Simulation summary

With DFT (r2SCAN), we obtain for Al2BLaRu2 (P4/mmm, No. 123) a modulus of rigidity of 99 GPa and a Young's modulus E of 240 GPa. Calculations on In3ScZr12 (P4/mmm, No. 123) with DFT (r2SCAN) yield a ρ_calc of 6.81 g cm⁻³, a formation energy with respect to competing phases of 29 meV atom⁻¹, an atomisation energy per atom of 5.17 eV per atom and a density of states at the Fermi level of 0.98 per eV per atom. With r2SCAN+rVV10, we obtain for Co2In4Sc5 (Pbam, No. 55) an atomic volume of 20 Å3/atom. Calculations on C49 HfSi2 (Cmcm) with the RPA on the rivals' mixture (on r2SCAN's orbitals) yield a ΔE_RPA relative to the competing phase mixture of 15 meV atom⁻¹. Calculations on an elpasolite F6FeKRb2(1 0 0) slab with r2SCAN+U yield a surface energy of 0.4 J/m². Calculations on MoAs2Te2O10 (C2/c) with r2SCAN+rVV10 yield a ΔHf of -1.4 eV per atom. Calculations on Al2MnSi (P6_3/mmc, No. 194) with DFT (r2SCAN) yield a current spin polarization (I_maj − I_min)/(I_maj + I_min) of 0.00 %, a lowest Drude plasma frequency in any crystal direction of 1.91 eV, a plasma frequency maximized over polarization directions of 3.52 eV, a resistivity–mean free path product of 21.7 10⁻¹⁶ Ω m², a ρ0λ along the optimal transport axis of 17.0 10⁻¹⁶ Ω m² and a resistivity scaling figure of merit ρ0 × λ (worst axis) of 48.7 10⁻¹⁶ Ω m². Calculations on Al6CuRu5 (Immm, No. 71) with DFT (r2SCAN) yield an atomic volume of 13 Å3/atom. With DFT (r2SCAN), we obtain for CaNi2Ge2 (I4/mmm) an atomic volume of 16 Å3/atom. Calculations on Be2Se3Zn (Cc, No. 9) with DD-r2SCANH with spin-orbit coupling yield a calculated E_gap of 3.9 eV. Calculations on RbLaCdS3 (Cmcm) with r2SCAN+rVV10 yield a shallow-donor binding energy in the hydrogenic effective-mass approximation of 57.57 meV, a donor Bohr radius of 12.2 Å and a total (electronic + ionic) dielectric constant ε0 for screening of a point charge of 10.6. Calculations on a RhSb16Si7Zn8(1 0 5) slab (I-4, No. 82) with DFT (r2SCAN) yield a surface energy of 0.6 J/m². Calculations on an AgLaSb2(1 1 2) slab (P4/nmm, No. 129) with DFT (r2SCAN) yield a work function of 4.1 eV. Calculations on KSCN (Pbcm) with hybrid DFT (HSE06) yield an atomic volume of 22 Å3/atom. Experiment gives KSCN (Pbcm) a volume of 20.93 Å³/atom (diffraction). With r2SCAN+rVV10, we obtain for Al31Bi16NbSb16 (C2, No. 5) a ΔHf of -0.1 eV per atom. Calculations on a GePd2Y(1 1 0) slab (Pnma, No. 62) with DFT (r2SCAN) yield a surface energy of 1.3 J/m². With r2SCAN+U, we obtain for BaV2(P2O7)2 (P-1) (remark: the magnetic order is undecided) a largest atomic magnetic moment of 1.54 μB, a saturation magnetization of 0.16 T and a magnetic energy difference ΔE = E_other − EFM (lowest-energy other order) of 0.0 meV per magnetic atom. With optB86b-vdW, we obtain for CuS4Ta2 (P3m1, No. 156) a magnetic moment of 0.0 Bohr magnetons per atom. Calculations on CaY2O4 (Pnma) with DFT (r2SCAN) yield a modulus of rigidity of 64 GPa and a Young's modulus E of 159 GPa. With DFT (r2SCAN), we obtain for a neutral O vacancy in Sr2ScCrAsO3 (P4/nmm) (O-rich) a formation enthalpy of 5.5 eV. With DFT (PBEsol), we obtain for Ge2NiZr (P4/nmm, No. 129) (elements: metals) (remark: another defect is cheaper) a minimum site-exchange energy of two unlike atoms of 1.58 eV. With DFT (r2SCAN), we obtain for BaCa(O2)2 (P-1) a calculated E_gap of 3.1 eV. With DFT (r2SCAN), we obtain for C3Si2Ti5 MAX phase a ΔHf of -0.9 eV per atom. Calculations on Ba2BiDyO6 (C2/m, No. 12) with DFT (r2SCAN) yield a ΔHf of -2.7 eV per atom.